Calculated properties

| compound | space group | system | measured | theory | remark | result |
|---|---|---|---|---|---|---|
| monoclinic zinc metasilicate (100) | C2/m | d_slab = 17.8 Å | - | PBE | - | IP 6.3 eV |
| Ti2VTa2C5 | R-3m | Pb substituting for Ta, 25% Pb | - | PBEsol | - | a-axis lattice constant 3.086 Å; c-axis length 38.67 Å; average of the 6 shortest interatomic distances from the doping site 2.602 Å; per-atom volume change ΔV/V0 5.227 % |
| orthorhombic CoNi2Si6 (100) | Immm | d_slab = 7.5 Å | - | LDA | - | E_surf 1.7 J/m2 |
| Sc3In2GaN6 | P3m1 | - | - | PBEsol | - | heat of formation -1.0 eV atom⁻¹ |
| triclinic SnSiGeO6 | P1 | - | - | SevenNet-l3i5 (machine-learned potential) | - | bulk modulus K 30 GPa |
| rhombohedral AlCu (10-10) | R-3m | d_slab = 4.0 Å | - | PBE | doubtful: it includes the strain energy of another functional's geometry | E_surf 1.1 J/m2 |
| GeSe | R3m | - | GeSe (orthorhombic, Pnma): band gap 1.14 eV (single crystal) | GW (G0W0@PBE) | - | calculated electronic band gap 0.7 eV |
| trigonal SnSi2CGe2 | P3m1 | - | - | MACE-MPA-0 (machine-learned potential) | - | elastic modulus C44 28.29 GPa; Poisson's ratio (Voigt–Reuss–Hill average) 0.317; empirically estimated Vickers hardness 5.188 GPa; polycrystalline longitudinal sound velocity 5.272 km s⁻¹; transverse acoustic velocity vT in polycrystalline form 2.730 km s⁻¹; ΘD (elastic) 335.5 K |
| orthorhombic ordered HgS0.2Te0.8 | Imm2 | - | - | PET-MAD-S 1.6 (machine-learned potential) | - | heat of formation -0.2 eV atom⁻¹ |
| monoclinic Ca2Ti2MnO8 | C2/m | - | - | PBEsol | doubtful | electron effective mass m* 2.94 m_e |
| trigonal HfSTe | P3m1 | freestanding sheet, number of layers: 1 | - | PBE+D3(BJ) | - | density of states N(E) averaged over approximately EF ± 0.2 eV 0.226 states/eV per atom |
| trigonal ordered Sn1.5Ge0.5C (11-20) | P3m1 | d_slab = 3.8 Å | - | PBE | - | E_surf 0.6 J/m2 |
| 1T-chromium ditelluride | - | freestanding sheet, number of layers: 1 | - | r2SCAN+rVV10 | - | cleavage energy Ecl 0.5 J/m2 |
| SnO | Pmn21 | sheet, 3 layers | SnO (P4/nmm): electron affinity 3.8 eV (printed film about 4 nm thick, UPS) | PBE0@PBE | - | electron affinity χ 2.7 eV |
| tetragonal CoNiSi4 | I41/amd | - | - | PBE | - | mean atomic volume 13 Å³ per atom |
| tetragonal aluminum tantalate (100) | I-4m2 | d_slab = 7.6 Å | - | MACE-MPA-0 (machine-learned potential) | - | E_surf 0.8 J/m2 |